DFT results

| Formula | Symmetry | System | Functional | Calculated minimum direct band gap [eV] | expt. |
|---|---|---|---|---|---|
| trigonal ordered Cd₀.₂₅Hg₀.₂₅Zn₀.₅S | P3m1, No. 156 | - | PBE | 0.745 | - |
| orthorhombic GeO₆Si₂ | C222, No. 21 | ε_biax = -2% in the (100) plane | HSE06@PBE | 6.550 | - |
| trigonal ordered In₀.₅Al₀.₅N | P3m1, No. 156 | - | PBE+D3(BJ) | 1.022 | In0.5Al0.5N (alloy, wurtzite, P63mc): optical gap 2.56 eV (film, sputtered on sapphire, degenerate n-type 10^20-10^21 cm-3, Burstein-Moss shifted) |
| orthorhombic lead dihydride (PbH₂) | Pnma, No. 62 | - | PBE | 1.050 | - |
| alpha-Al2O3 | R-3c | -2.4% biaxial strain in the (0001) plane | HSE06@PBE | 8.166 | unstrained Al2O3 (α, R-3c): band gap 8.8 eV (300 K) |
| tetragonal Cs₂F₄Hg | I4/mmm, No. 139 | - | PBE0@PBE | 6.165 | - |
| monoclinic HfO2 | P21/c | +1.8% shear strain between [001] and [010] | PBE | 4.106 | unstrained HfO2 (monoclinic, P21/c): smallest direct gap 5.61 eV (powder, 300 K, diffuse reflectance) |
| tetragonal ordered AgAl₀.₅In₀.₅Te₂ | I4̄, No. 82 | ε_biax = -0.8% in the (001) plane | PBE | 0.558 | - |
| monoclinic BiGe₂SbTe₅ | Cm, No. 8 | ε_biax = -0.75% in the (001) plane | HSE06 | 0.403 | - |
| tetragonal Al₂AsO₈P | I4̄, No. 82 | - | HSEsol | 6.557 | - |
| InNbO4 | P-4m2 | at 4 GPa | GW (G0W0 from PBE) | 3.442 | - |
| anatase-type stannic oxide | I4₁/amd, No. 141 | uniaxial strain ε = +3% along [001] | PBE0@PBE | 4.494 | unstrained SnO2 (rutile, P42/mnm): band gap 3.5 eV |
| monoclinic ordered ThNBr₀.₅Cl₀.₅ | P2₁/m, No. 11 | ε_biax = -1.5% in the (001) plane | PBE0 | 4.520 | - |
| monoclinic BiCs₂O₄Sb | C2, No. 5 | - | HSE06 | 3.276 | - |
| rhombohedral ordered AlTe₀.₅Se₀.₅ | R3m, No. 160 | - | LDA | 1.133 | - |
| α-silicon nitride | P31c, No. 159 | biaxially strained by -2.4% in the (0001) plane, cell otherwise fixed | GFN1-xTB (tight binding) | 5.184 | unstrained Si3N4 (P31c): optical gap 5.6 eV (powder, diffuse reflectance edge) |
| monoclinic ordered WSe₁.₅S₀.₅ | Cm, No. 8 | ε_biax = +1.5% in the (100) plane | optB88-vdW | 1.372 | - |
| NaLaHf2O6 | I-42m | - | LAK | 4.888 | - |
| NiAs-type manganese monoxide | P6₃/mmc, No. 194 | - | PBEsol | 0.765 | - |
| monoclinic PtS₄Zr | P2/m, No. 10 | - | GW (G0W0 from PBE) | 1.356 | - |
| rhombohedral B₂Ba₂HgO₆ | R3̄m, No. 166 | - | PBE | 1.494 | - |
| hexagonal ordered ScGa₀.₅Al₀.₅O₃ | P6̄m2, No. 187 | ε_biax = +0.75% in the (101̄0) plane | PBEsol | 3.261 | - |
| tetragonal ordered SrZr₀.₅Ti₀.₅O₃ | P4/mmm, No. 123 | - | WC | 2.092 | - |
| trigonal HfS₂Se₂Sn | P3m1, No. 156 | - | LDA | 1.209 | - |
| orthorhombic ordered Sn₀.₅Si₀.₅O₂ | Cmmm, No. 65 | ε_biax = -2% in the (001) plane | r2SCANh | 4.182 | - |
| cubic SrHfO3 | Pm-3m | - | HSE06 | 5.681 | SrHfO3 (Pnma): band gap 6.1 eV (film, spectroscopic ellipsometry) |
| SrGeMoO6 | P312 | - | GW (G0W0 from PBE) | 3.574 | - |
| RbNaH2O2 | Pm | - | GW (G0W0 from PBE) | 5.249 | - |
| alpha-GaAsO4 | P3121 | - | PBE | 3.120 | - |
| orthorhombic AlLaLu₂O₆ | Amm2, No. 38 | - | PW91 | 3.594 | - |
| orthorhombic ordered InTe₀.₅S₀.₅ | Fmmm, No. 69 | ε_biax = +3% in the (010) plane | r²SCAN | 0.498 | - |
| hexagonal yttrium orthoaluminate | - | - | PBE | 3.890 | - |